InGa5Al2S8 (P3m1) by PBE+D3(BJ) => directionally averaged hole effective mass (harmonic mean) 0.568 m0
SrIn2TiO6 (R32) by DFT (PBEsol) => crystal density 5.801 g/cc, average nearest-neighbor distance ⟨d_NN⟩ 1.998 Å, a 5.679 Å, lattice parameter c 14.18 Å, average distance from the In site to its 6 nearest neighbors 2.172 Å
GeSi7 (Pm), -2.4% uniaxial strain along [001] by DFT (PBEsol) => lowest zone-centre optic mode frequency (negative when imaginary) 76.38 cm⁻¹
Cd2Zn2S3Se (P3m1) by MACE-MPA-0 (machine-learned potential) (remark: without LO-TO splitting) => top zone-centre optical mode 302 cm⁻¹
V2Mn2AlB3 (P63/mmc) by DFT (PBE) => a 2.975 Å, lattice parameter c 22.27 Å
In2SeS, 2D sheet by PBE+D4 (remark: doubtful) => electron affinity χ 4.35 eV
NaLuS2 (R-3m) by DFT (PBE) => crystal density 4.934 g/cc, average nearest-neighbor distance ⟨d_NN⟩ 2.756 Å, a 3.906 Å, lattice parameter c 20.02 Å, average distance from the Na site to its 6 nearest neighbors 2.915 Å [lab value: a = 3.891 Å (X-ray diffraction)]
AlP (aluminium phosphide) (R-3m) by SCAN => calculated E_g 0.00 eV [lab value: AlP (zincblende, F-43m): band gap = 2.43 eV (300 K, indirect)]
K2SbNbO6 (Pmm2), ε_biax = -3% in the (100) plane by RPBE (remark: doubtful) => directionally averaged hole effective mass (harmonic mean) 1.191 m0
Ti4Pt3NiSi8 (Pm) by DFT (r2SCAN) (remark: doubtful: it includes the strain energy of another functional's geometry) => ΔE_f -0.49 eV/atom
YAlO3 (R32), -3% uniaxial strain along [0001], other dimensions held by MACE-MPA-0+D3(BJ) (machine-learned potential) => ΔE vs. the undeformed cell 7.722 meV atom⁻¹, uniaxial tensile stress (negative in compression) -7.155 GPa
PtNi7Si8 (Cm) by MACE-MPA-0 (machine-learned potential) => volume per atom 12.5 Å³ per atom
Mg2SiO4 (dimagnesium silicate) (I4/mmm) by HSE06@PBE => calculated E_g 5.24 eV [lab value: Mg2SiO4 (forsterite, Pnma): band gap = 8.8 eV (298 K, approximate value)]
NiAs-type titanium monoarsenide by DFT (r2SCAN) => lowest zone-centre optic mode frequency (negative when imaginary) 190.6 cm⁻¹
Sr2ScBiO6 (P4/mmm) by LAK (remark: doubtful: it includes the strain energy of another functional's geometry) => ΔE_f -2.60 eV/atom
GeSi3O8 (R3m) by rigid-ion Morse (force field) => volume per atom 17.9 Å³ per atom